Calculated properties

ZnGdCsTe₃ (space group Cmcm, No. 63) was studied in HSE06, corrected for spin-orbit coupling, where its E_form equals -1.28 eV per atom.
Within HSE06 with spin-orbit coupling, o-silicon monophosphide (r2SCAN+rVV10 optimized structure) is found to have a calculated energy gap of 1.86 eV. In the lab, it shows a band gap of 1.71 eV.
Within r2SCAN+D3, nickelous sulfate (space group Cmcm, No. 63) (remark: in its own antiferromagnetic order) is found to have a net magnetic moment μ of 0.00 μ_B/atom.
C15b Ni₅Zr was studied in r2SCAN0 (remark: in its own antiferromagnetic order), where its net magnetic moment μ equals 0.00 μ_B/atom.